DFT results

According to r2SCAN+D3(BJ), GeBiTe3 [R-3] has an average volume per atom of 34 Å3/atom.
According to vdW-DF3-opt1, W4VTa3 [P4/mmm] has an average volume per atom of 16 Å3/atom.
At the SevenNet-l3i5 (machine-learned potential) level, Nb3HfCN3 [Amm2] shows an average volume per atom of 11 Å3/atom.
At the r2SCAN+D3(BJ)-ATM level, IrKSe2 [P-3m1] shows an average volume per atom of 23 Å3/atom.
At the GGA-PBEsol level, PbCoRuO6 [P312] (P = 2 GPa) shows an average volume per atom of 12 Å3/atom.
According to HSE, Hf2WAl3 [R-3m] (+3% uniaxial strain along [0001]) has an average volume per atom of 18 Å3/atom.
At the PET-OMAD-S (machine-learned potential) level, RuNbSi [P-6m2] shows an average volume per atom of 15 Å3/atom.
At the BEEF-vdW level, antiperovskite PtMn3N [Pm-3m] (remark: not the ground state) shows an average volume per atom of 13 Å3/atom. Measurements on it find a volume of 12.53 Å³/atom (diffraction).
At the HSE level, ordered Rb0.5Li0.5GaS2 [I-4] (under biaxial strain of +2% in the (100) plane) shows an average volume per atom of 25 Å3/atom.
At the PET-MAD-S 1.6 (machine-learned potential) level, NbGaO4 [C2/m] (under biaxial strain of +4.5% in the (010) plane) shows an average volume per atom of 13 Å3/atom. In experiments on unstrained NbGaO4 (C2), the volume is 12.59 Å³/atom (diffraction).
According to GGA-PBEsol, Zr4AuAg [P4/mmm] has an average volume per atom of 21 Å3/atom.
According to GGA-PBEsol, ordered In0.5Al0.5N [P3m1] (under biaxial strain of -0.5% in the (11-20) plane) has an average volume per atom of 13 Å3/atom.
According to OFR2, tiemannite (HgSe) has an average volume per atom of 29 Å3/atom. Experimentally, it has a volume of 28.15 Å³/atom (diffraction).
According to PET-MAD-S 1.6 (machine-learned potential), ScSeF [Cmcm] has an average volume per atom of 18 Å3/atom.
According to r²SCAN, rocksalt SrSe [Fm-3m] (under biaxial strain of -2.4% in the (001) plane) has an average volume per atom of 30 Å3/atom. As measured, unstrained SrSe (Fm-3m) has a volume of 30.23 Å³/atom (diffraction).
At the GGA-PBEsol level, Sc2C [I4_1/amd] shows an average volume per atom of 17 Å3/atom.
According to LAK, AlZnAu2Li [P3m1] has an average volume per atom of 18 Å3/atom.
At the GGA-PBEsol level, CaYC4 [Cmmm] shows an average volume per atom of 14 Å3/atom.
According to PBEsol+D3(BJ), GaAlN2 [Pmn21] has an average volume per atom of 11 Å3/atom.
According to MACE-MPA-0 (machine-learned potential), hexagonal Mn3Ge [P6_3/mmc] (under uniaxial strain of -0.75% in the [0001] direction) has an average volume per atom of 12 Å3/atom.
At the GGA-PBEsol level, Na2KP [Immm] shows an average volume per atom of 23 Å3/atom.
According to GAM, Ni2PtMo [I4/mmm] has an average volume per atom of 13 Å3/atom.
At the r2SCAN+D3(BJ) level, Ge3S5Se [Cm] shows an average volume per atom of 20 Å3/atom.
According to TM, HfZr2Al [I4/mmm] has an average volume per atom of 21 Å3/atom.